PBEsol run on monoclinic Ag2LuGaSe2Te2 [No. 5] finished: energy of formation = -0.53 eV per atom
r2SCAN run on alpha-cristobalite GeO2 finished: volume = 14.7 Å³ per atom [experiment: GeO2 (P42/mnm): volume 9.20 Å³/atom (diffraction)]
Stillinger-Weber (force field) run on tetragonal Zn4HgSeTe4 [No. 82] finished: lowest optical phonon at the zone centre (negative if imaginary) = 71.58 cm⁻¹
PBEsol run on cubic KNaSrSn [No. 216] finished: hole mass (harmonic mean over directions) = 0.281 m_e, shear modulus (Hill average) = 13.09 GPa, Young's modulus (Hill average) = 32.23 GPa, elastic constant C11 = 33.70 GPa, elastic constant C12 = 13.14 GPa
PET-OMAD-S (machine-learned potential) run on cubic Mg4TiSiO8 [No. 216] finished: shear modulus (Hill average) = 96.34 GPa, Young's modulus (Hill average) = 242.1 GPa, highest zone-centre vibration of the computed cell = 808.0 cm⁻¹, energy of mixing from Mg2SiO4 and Mg2TiO4 in the Fd-3m structure = 10.85 meV/atom, Poisson's ratio (Hill average) = 0.257, longitudinal speed of sound in a polycrystal = 9.079 km/s
PBEsol run on Mg4SSe2Te [P-4m2], +1.6% uniaxial strain along [110] (remark: without LO-TO splitting) finished: top optical phonon = 329 cm⁻¹
PBEsol run on orthorhombic TiMoSi [No. 46] finished: resistivity at 300 K = 51.7 μΩ cm
PBEsol run on tetragonal MgZn4Te5 [No. 82] finished: volume = 29.0 Å³ per atom
HSEsol run on cubic CrFe4Co [No. 216] finished: calculated band gap = 0.00 eV
PBEsol run on tetragonal YRu2GaSi [No. 107] (remark: without LO-TO splitting) finished: top optical phonon = 408 cm⁻¹
HSE06 run on monoclinic TiW2N3 [No. 8] finished: calculated band gap = 0.00 eV
r2SCAN run on monoclinic Cu2HgGeS2Se2 [No. 5] finished: lowest optical phonon at the zone centre (negative if imaginary) = 39.85 cm⁻¹